First-principles data

## monoclinic YNbO4 (yttrium niobium oxide) (No. 4)
DFT-PBEsol results
ε(0): 25.0

## GaSe (gallium selenide), neutral Se vacancy (V_Se) in a sheet, 36-atom cell
DFT-r2SCAN results
ionization energy: 5.65 eV

## GaAlBi2 (P3m1), (11-20) surface, 11.2 Å film
DFT-PBE results
calculated band gap: 0.46 eV

## zincblende InP (No. 216), Hg incorporated on the In sublattice (Hg_In), 1 in 16
DFT (LDA) results
cell parameter a: 5.828 angstrom
mean distance between the dopant and its 4 nearest neighbours: 2.510 angstrom
relative change in mean atomic volume: -0.257 %

## ilmenite-type LiTaO3
DFT-PBE results
mean atomic volume: 11.6 A^3/atom
expt.: LiTaO3 (R3c): volume 10.57 Å³/atom (293 K, diffraction)

## monoclinic Cd3 S2 Se1 (No. 12)
DFT-r2SCAN results
mean atomic volume: 21.3 A^3/atom

## orthorhombic W3Fe3Ge2 (tungsten iron germanide) (No. 47)
rSCAN results
remark: doubtful: it includes the strain energy of another functional's geometry
ΔEf: 0.20 eV per atom

## Ta2Mo3 (Fmmm)
MACE-MPA-0 (machine-learned potential) results
ΔEf: -0.06 eV per atom

## InTe-I
DFT-PBE results
cell parameter a: 8.616 angstrom
cell length c: 7.222 angstrom
expt.: a = 8.444, c = 7.136 Å

## trigonal MgCdZn2O4 (magnesium cadmium zinc oxide) (No. 156), (11-20)-oriented surface, 8.3 Å film
DFT-PBEsol results
electron affinity: 4.50 eV

## CrN (I4/mmm)
vdW-DF results
remark: doubtful
DOS within ~0.4 eV of EF: 0.466 states/eV per atom

## AlSb (F-43m), (110) surface, 8.7 Å film
PET-OMAD-S (machine-learned potential) results
γ_surf: 0.60 J/m²

## In2GaN3 (I-4m2), (100) surface, 6.9 Å film
DFT-PBE results
electron affinity: 4.72 eV

## half-Heusler HfPtGe (F-43m)
DFT-PBEsol results
remark: doubtful
cell parameter a: 6.110 angstrom

## rhombohedral ordered Cd0.5Hg0.5Te (No. 160)
DFT-PBEsol results
cell parameter a: 4.604 angstrom
cell length c: 22.50 angstrom
mass density: 6.853 g/cc
average nearest-neighbor distance ⟨dNN⟩: 2.815 angstrom
shortest interatomic distance d_min: 2.814 angstrom

## monoclinic NbW2ZrSi4 (niobium tungsten zirconium silicide) (No. 6)
DFT-PBEsol results
mean atomic volume: 15.1 A^3/atom